NaHgIn in P63/mmc
functional: DFT-r2SCAN
V/N: 25 Å^3/atom

cesium lithium lanthanum hydride (Cs2LiLaH6) in Fm-3m
functional: DFT-r2SCAN
V/N: 19 Å^3/atom

WPO4 in Amm2
functional: DFT-r2SCAN
enthalpy of formation: -2.0 eV per atom

Cs2LiAsO4 in I-4
functional: DFT-r2SCAN
magnetic moment: 0.0 μB/atom

Mn3Ru3GeAs2 in P-62m
functional: DFT-r2SCAN
enthalpy of formation: -0.4 eV per atom

LuPt2Al2 intermetallic in P4/nmm
functional: DFT-r2SCAN
magnetic moment: 0.0 μB/atom

Ce2FeAl6 intermetallic in Fm-3m
functional: DFT-r2SCAN
magnetic moment: 0.0 μB/atom

ZrCr4As2 in P42/mnm
functional: DFT-r2SCAN
magnetic moment: 0.0 μB/atom

LaMn2B6 in Immm
functional: DFT-r2SCAN
enthalpy of formation: -0.5 eV per atom

double perovskite Sm2CoMnO6
functional: r2SCAN+U
V/N: 11 Å^3/atom

LuYNi2 intermetallic in Pmc21
functional: DFT-r2SCAN
enthalpy of formation: -0.4 eV per atom

monoclinic beta-LiFeO2
functional: DFT-r2SCAN
largest atomic magnetic moment: 3.86 μB
magnetic polarization J: 0.00 T
min(E_non-FM) − EFM: -122 meV per magnetic atom
expt.: LiFeO2 (tetragonal, I41/amd): ordered moment = 4.5 μB (for Fe, 77 K)

BaClF in P213
functional: r2SCAN0
enthalpy of formation: -3.6 eV per atom

ScCrO3 in R-3
functional: DFT-HSE06
theoretical electronic band gap: 4.8 eV

gadolinium palladium phosphide (Gd3Pd7P4) in C2/m
functional: DFT-r2SCAN
ρ: 9.43 g/cm3
energy above the convex hull of competing phases: 10 meV atom⁻¹
cohesive energy per atom: 4.92 eV per atom
density of states at the Fermi energy: 0.56 per eV per atom

lanthanum thorium oxide (La2Th2O7) in P-4m2
functional: G0W0 with the Bethe-Salpeter equation (from r2SCAN)
theoretical optical bandgap at the G0W0/BSE level: 4.08 eV
lowest direct excitonic transition energy from G₀W₀ and the Bethe–Salpeter equation: 4.13 eV
theoretical excitonic binding energy entering the optical bandgap: 0.44 eV

protactinium zirconium sulfide (Pa3ZrS4) in R-3m
functional: DFT-r2SCAN
V/N: 20 Å^3/atom

lithium molybdenum oxide (LiMoO3) in Cc
functional: r2SCAN+U
enthalpy of formation: -2.1 eV per atom

CaCu5-type YNi5
functional: DFT-PBE
largest atomic magnetic moment: 0.39 μB
magnetic polarization J: 0.22 T
abs((N_↑ − N_↓)/(N_↑ + N_↓)) at EF: 43 %
min(E_non-FM) − EFM: 7 meV per magnetic atom

neodymium nickel boride (NdNi4B) in P6/mmm
functional: DFT-PBE
remark: 4f moments left out
magnetic moment: 0.0 μB/atom
expt.: NdNi4B (phase not stated): saturation moment per atom = 0.283 μB

LuTh5Bi3 intermetallic in I4/mmm
functional: r2SCAN+rVV10
ρ: 11.74 g/cm3
cohesive energy per atom: 5.46 eV per atom
density of states at the Fermi energy: 0.67 per eV per atom

ScNiP in F-43m
functional: DFT-r2SCAN
V/N: 15 Å^3/atom

Ag3Ta4O12 in Im-3
functional: DFT-r2SCAN
V/N: 12 Å^3/atom

BaPdSc2Se6 in C2/m
functional: r2SCAN+rVV10
V/N: 29 Å^3/atom

NaCu2P in Cmcm
functional: DFT-PBEsol
V/N: 16 Å^3/atom

Rb2LiGdCl6 in Fm-3m
functional: DFT-PBE
V/N: 29 Å^3/atom

KAuSb in Cmcm
functional: DFT-PBEsol
ρ: 6.33 g/cm3
density of states at the Fermi energy: 0.03 per eV per atom

cadmium nickel oxide (CdNi2O3) in P-3m1
functional: r2SCAN+U
enthalpy of formation: -1.2 eV per atom

barium iodide (BaI2) in P4/nmm
functional: r2SCAN+rVV10
V/N: 43 Å^3/atom
expt.: BaI2 (Pnma): volume = 42.18 Å³/atom (diffraction)

GdFe4Zn2Al6 intermetallic in Immm
functional: DFT-r2SCAN
theoretical electronic band gap: 0.0 eV

Sm(SeO3)Cl in Pnma
functional: r2SCAN+rVV10
enthalpy of formation: -2.2 eV per atom

Ta4SiO12 in I-4
functional: PET-OMAD
thermal pressure coefficient at 300 K from a machine-learning potential: 0.57 MPa/K